Computed values

Mn₁₂SmC₆ (space group R3̄m) / PBE / volume: 9.9 Å³ per atom
Zn₃S₂Te (space group I4̄m2), (001) biaxial strain, ε = -3% / Stillinger-Weber (force field) / volume: 22.4 Å³ per atom
FeCo2PtNi4 (space group P4mm) / r2SCAN / net moment: 1.23 μB per atom
BiScO₃ (space group R32) / PBEsol / density: 7.227 g/cm³ / mean distance to the nearest neighbour: 2.163 Å / lattice constant a: 5.709 Å / lattice constant c: 14.74 Å / mean distance from the Bi site to its 6 nearest neighbours: 2.386 Å
AlScLa₂O₆ (space group I4/m), at 4 gigapascals / PBE / hole mass (harmonic mean over directions): 0.983 m_e
fluorite CdF₂ (space group Fm3̄m), (111) biaxial strain, ε = +2.4% / PBE+D3 / volume: 13.9 Å³ per atom [experiment: unstrained CdF2 (Fm-3m): volume = 13.03 Å³/atom (diffraction)]
HfZrO4 (space group Cmmm) / r2SCAN / calculated smallest direct gap: 4.141 eV
In2Ga2SeTe3 (space group Fmm2), at 3 GPa / PBE / longest distance from Ga to its first shell of neighbours: 2.669 Å / change in volume: -10.25 %
ScInN2 (space group R-3m), -0.8% biaxial strain in the (0001) plane / HSE03 / calculated smallest direct gap: 3.664 eV
Ru₄Ge₃C (space group R3) / PBEsol / density: 9.851 g/cm³ / mean distance to the nearest neighbour: 2.181 Å / lattice constant a: 6.968 Å / lattice constant c: 7.626 Å / mean distance from the C site to its 4 nearest neighbours: 2.058 Å
Ba₄OBr₆ (space group P6₃mc), [0001] axis strained by -2.25%, remaining dimensions unchanged / PBE / mean distance to the nearest neighbour: 2.977 Å / shortest distance from O to its first shell of neighbours: 2.543 Å / longest distance from O to its first shell of neighbours: 2.569 Å
NbRuSr₂O₆ (space group C2/m) / PBEsol / volume: 12.4 Å³ per atom
zinc-blende GaN (space group F-43m), +2.4% biaxial strain in the (110) plane, other dimensions held / PET-OMat-S (machine-learned potential) / energy relative to the unstrained cell: 16.69 meV/atom / mean in-plane stress, positive in tension: 8.953 GPa
stishovite (SiO₂) (space group P4₂/mnm) / GW (G0W0 from PBEsol) / calculated band gap: 7.79 eV [experiment: optical gap = 8.75 eV (single crystal, 290 K, optical absorption threshold)]
MoWTe₄, 2D slab / RPBE / electron affinity: 3.70 eV
Hf₃S₂Te₃Se, 2D slab / HSE06 (remark: doubtful: the step to a band edge, which was taken from another method's bands, may not hold here) / ionization potential: 5.17 eV
HfSn₃F₁₀ (space group Pmmm) / PBEsol (remark: doubtful: it includes the strain energy of another functional's geometry) / energy of formation: -2.69 eV per atom
Mg2CdZnO4 (space group P4/mmm), at 12 GPa / PBEsol / lattice constant a: 4.308 Å / lattice constant c: 4.308 Å / density: 6.031 g/cm³ / mean distance to the nearest neighbour: 2.154 Å / shortest distance from Mg to its first shell of neighbours: 2.154 Å / longest distance from Mg to its first shell of neighbours: 2.154 Å
NaYCr3O8 (space group P3m1) / PBE+U / net moment: 0.46 μB per atom
In₂Sr₄PN (space group Amm2), uniaxial strain ∥ [100]: +2% / PBE / longest distance from P to its first shell of neighbours: 2.985 Å / mean transverse strain: -0.589 %
ZnCdCu₂O₄ (space group P4/mmm) / LDA / density of states within about 0.2 eV of the Fermi level: 0.511 states/eV per atom
AlSb (space group I4̄m2) / PET-OMat-S (machine-learned potential) / energy of formation: 0.09 eV per atom [experiment: AlSb (F-43m): formation enthalpy = -50.4 kJ/mol (298 K)]
NbTiSr₂O₆ (space group I4/m), uniaxial strain ∥ [100]: +2% / PW91 / density of states within about 0.2 eV of the Fermi level: 0.215 states/eV per atom
ZnGeBr₆, 2D slab, cell parameters taken from CdGeBr₆ / PBEsol / electron affinity: 5.51 eV